- copper hafnium nitride (CuHf6N4) (R-3m, #166): r2SCAN average volume per atom 13.8 A^3/atom
- Ni5Cu6 (C2/m): r2SCAN average volume per atom 10.9 A^3/atom
- Zn3TeS2 (I-4m2, #119): r2SCAN+rVV10 average volume per atom 22.1 A^3/atom
- Pd6Se (Pnma): r2SCAN+rVV10 average volume per atom 15.7 A^3/atom
- silver zinc gallium selenide (AgZn2GaSe4) (I-42m, #121): HSE06 average volume per atom 24.1 A^3/atom
- half-Heusler LiBeSb: HSE06+D3 average volume per atom 15.6 A^3/atom; vs measured: LiBeSb (P63mc): volume 16.78 Å³/atom (diffraction)
- strontium gallium arsenide (SrGaAs) (Pnma, #62): r2SCAN average volume per atom 26.0 A^3/atom
- phase III thallous nitrate: r2SCAN average volume per atom 15.1 A^3/atom; vs measured: volume 15.61 Å³/atom (300 K, diffraction)
- Mg5Hf3 (P-6m2): r2SCAN+rVV10 average volume per atom 22.3 A^3/atom
- zirconium gallium carbide (Zr6Ga2C) (P2_1/c, #14): PBEsol average volume per atom 19.1 A^3/atom
- strontium lanthanum hydride (SrLaH5) (I4_1md, #109): r2SCAN average volume per atom 13.1 A^3/atom
- yttrium aluminum germanide (Y2AlGe3) (Pnma, #62): r2SCAN average volume per atom 21.1 A^3/atom
- intermetallic Mg14GaAl (P-6m2, #187): r2SCAN average volume per atom 21.5 A^3/atom
- strontium copper oxide (Sr2CuO4) (I4/mmm, #139): r2SCAN+rVV10 average volume per atom 12.8 A^3/atom
- intermetallic Sc2OsZn (Fm-3m, #225): r2SCAN average volume per atom 17.2 A^3/atom
- cesium potassium chromium oxide (CsK2CrO4) (I-42m, #121): r2SCAN+U average volume per atom 19.7 A^3/atom